| crystal | symmetry | case | observed | method | remark | result |
|---|---|---|---|---|---|---|
| tetragonal Al₂GeNi₉ | P4/mmm | (100) biaxial strain, ε∥ = +2.25%, ε⊥ = 0 | - | DFT-PBEsol | - | mean distance to the nearest neighbour 2.513 Å; shortest distance from Ni to its first shell of neighbours 2.512 Å; longest distance from Ni to its first shell of neighbours 2.555 Å |
| body-centered cubic molybdenum | - | - | volume 15.59 Å³/atom (diffraction) | DFT (LDA) | - | volume 15 Å³/atom |
| wurtzite aluminum nitride | - | - | AlN (F-43m): highest zone-centre phonon 646 cm⁻¹ (film, infrared spectroscopic ellipsometry) | PET-OMat-S (machine-learned potential) | without LO-TO splitting | top optical phonon 708 cm-1 |
| hexagonal BNbRu | P6̄2m | - | - | DFT-r2SCAN | doubtful: it includes the strain energy of another functional's geometry | energy of formation -0.6 eV/atom |
| orthorhombic nickel germanide | Pnma | [010], [001] shear strain component = +4.5% | - | DFT (LDA) | - | density of states within about 0.2 eV of the Fermi level 0.306 states/eV per atom; energy relative to the unstrained cell 6.547 meV/atom; shear stress 3.544 GPa |
| GaAlO3 | Cm | - | - | PBE+D3(BJ) | doubtful | hole mass (harmonic mean over directions) 3.762 m_e |
| trigonal MoS₃SeW | P3m1 | - | - | MACE-MPA-0+D3(BJ) (machine-learned potential) | - | volume 18 Å³/atom |
| ZnBi2SnO6 | R3 | - | - | SevenNet-0 (machine-learned potential) | - | bulk modulus 84 GPa |
| monoclinic GeN₄Si₂ | Cc | uniaxially strained by -2.4% along [010] | - | PET-MAD-S 1.6+D3(BJ) (machine-learned potential) | - | volume 10 Å³/atom |
| monoclinic Al₄N₃P | Pm | +0.5% (001) biaxial strain | - | HSE06@PBE | - | calculated band gap 1.4 eV |
| rhombohedral AsBiGaIn | R3m | - | - | DFT-PBEsol | - | lowest optical phonon at the zone centre (negative if imaginary) 34.20 cm⁻¹ |
| trigonal Al₂PdSi₂ | P3̄m1 | - | - | DFT-r2SCAN | - | density of states within about 0.2 eV of the Fermi level 0.286 states/eV per atom |
| Ti4MoN5 | R-3m | +2% biaxial strain in the (0001) plane, other dimensions held | - | DFT-PBE | doubtful | density of states within about 0.2 eV of the Fermi level 0.476 states/eV per atom; energy relative to the unstrained cell 15.04 meV/atom |
| BaMn2Sb2 | I4/mmm | +2.4% uniaxial strain along [110] | - | MACE-MPA-0 (machine-learned potential) | not the ground state | volume 26 Å³/atom |
| Pb2ZrSnO6 | P4mm | -1.5% biaxial strain in the (100) plane | - | DFT-PBEsol | - | calculated band gap 2.3 eV |
| tetragonal Co₈MoNb₂Ti | P4̄m2 | - | - | MACE-MPA-0 (machine-learned potential) | - | volume 13 Å³/atom |
| BaCaZr2O6 | Pmm2 | - | - | RPBE | - | calculated band gap 3.3 eV |
| rhombohedral GaInMgO₄ | R3m | - | - | SevenNet-0 (machine-learned potential) | - | energy of formation -2.0 eV/atom |
| monoclinic Fe₅Ni₃ | C2 | uniaxially strained by -3% along [010] | - | PET-OMat-S (machine-learned potential) | - | volume 11 Å³/atom |
| MoSSe | - | 2D sheet, biaxially strained in plane by +2.4% | - | DFT-PBEsol | - | electron affinity 4.3 eV |
| zinc-blende aluminum antimonide | - | - | shear modulus 33 GPa (polycrystal, 298 K), Young's modulus 79.4 GPa (zincblende, isotropic polycrystal average), C11 87.69 GPa (zinc blende, 300 K), C12 44.3 GPa (cubic ZnS structure), C44 41 GPa | optB86b-vdW | - | shear modulus (Hill average) 28.39 GPa; Young's modulus (Hill average) 72.01 GPa; elastic constant C11 77.96 GPa; elastic constant C12 38.73 GPa; elastic constant C44 36.37 GPa |
| orthorhombic Al₃AsBiP | Imm2 | - | - | DFT (LDA) | doubtful | hole mass (harmonic mean over directions) 0.188 m_e |
| monoclinic Ir₂NiPtSi₄ | Pm | - | - | r2SCAN+rVV10 | - | density of states within about 0.2 eV of the Fermi level 0.153 states/eV per atom |
| Mg2Cd3STe4 | Cm | - | - | HSE06@PBE | - | calculated smallest direct gap 1.821 eV |
| trigonal Ga₈S₃Se₅ | P3m1 | - | - | PBE+D3(BJ) | - | volume 23 Å³/atom |
| tetragonal I₅Pb₂Rb | I4/mcm | - | - | PBE+D3(BJ) | doubtful: it includes the strain energy of another functional's geometry | energy of formation -1.2 eV/atom |
| monoclinic GaInN₄Sc₂ | Pm | - | - | DFT-r2SCAN | doubtful | hole mass (harmonic mean over directions) 1.788 m_e |
| monoclinic lead(II) pyrophosphate (Pb₂P₂O₇) | P2₁/c | +4.5% (001) biaxial strain | - | DFT-PBEsol | - | longest distance from P to its first shell of neighbours 1.600 Å; strain normal to the (001) plane -0.395 % |
| rhombohedral Ag₃Co₃Sn₂ | R3m | - | - | DFT-PBE | - | density of states within about 0.2 eV of the Fermi level 0.863 states/eV per atom; spin polarisation near the Fermi level -51.81 %; largest spin moment on one atom 1.734 μB |
| trigonal AlGaIn₂N₄ | P3m1 | uniaxially strained by +2.4% along [0001] | - | DFT-PBEsol | - | energy relative to the unstrained cell 6.093 meV/atom; uniaxial stress, positive in tension 6.477 GPa |
| trigonal MoSeTe | P3m1 | - | - | DFT (LDA) | - | calculated band gap 0.4 eV |
| LiBeP | P4/nmm | - | - | PET-OMat-S (machine-learned potential) | - | bulk modulus 59 GPa |